* K1 N2 Nb1 [Pbca]: hybrid DFT (HSE06) computed minimum vertical gap between the valence and conduction bands 3.21 eV, calculated density 3.64 g/cm³, energy relative to the most stable decomposition products -182 meV/atom
* K1 N1 O1 [C2/c]: hybrid DFT (HSE06) computed minimum vertical gap between the valence and conduction bands 5.07 eV
* double perovskite Sr2InTaO6: DFT (r2SCAN) computed minimum vertical gap between the valence and conduction bands 4.92 eV; vs experimental value: band gap = 3.84 eV (powder, diffuse reflectance)
* C3 K3 N3 Ni1 [P6_3/m]: DFT (r2SCAN) computed minimum vertical gap between the valence and conduction bands 1.81 eV
* Cl1 K1: hybrid DFT (HSE06) computed minimum vertical gap between the valence and conduction bands 6.60 eV; vs experimental value: band gap = 8.5 eV (rock-salt, approximate)
* Cs1 I4 Tl1 [I-4]: hybrid DFT (HSE06) computed minimum vertical gap between the valence and conduction bands 2.65 eV
* Li2Th(CN2)3 [P3112]: hybrid DFT (HSE06) computed minimum vertical gap between the valence and conduction bands 4.98 eV
* Ag2 Au1 Lu3 O6 [C2/m]: DFT (r2SCAN) computed minimum vertical gap between the valence and conduction bands 2.80 eV